[LDA] H2TeNF5 (P21): volume = 11 Å³ per atom; vs measured: volume 12.69 Å³/atom (160 K, diffraction)
[HSE] TiCu4Cd (F-43m): Poisson's ratio (Hill average) = 0.303, longitudinal speed of sound in a polycrystal = 4.924 km/s, transverse speed of sound in a polycrystal = 2.619 km/s, elastic Debye temperature = 362.6 K
[PBEsol+D3(BJ)] ordered GaP0.875Sb0.125 (#121) (remark: doubtful: it includes the strain energy of another functional's geometry): formation energy = -0.3 eV per atom
[vdW-DF] NaLiZnO2 (#156), [0001] axis strained uniaxially by -2.4%: hole mass (harmonic mean over directions) = 1.173 m_e, energy relative to the unstrained cell = 2.203 meV/atom, uniaxial stress, positive in tension = -2.498 GPa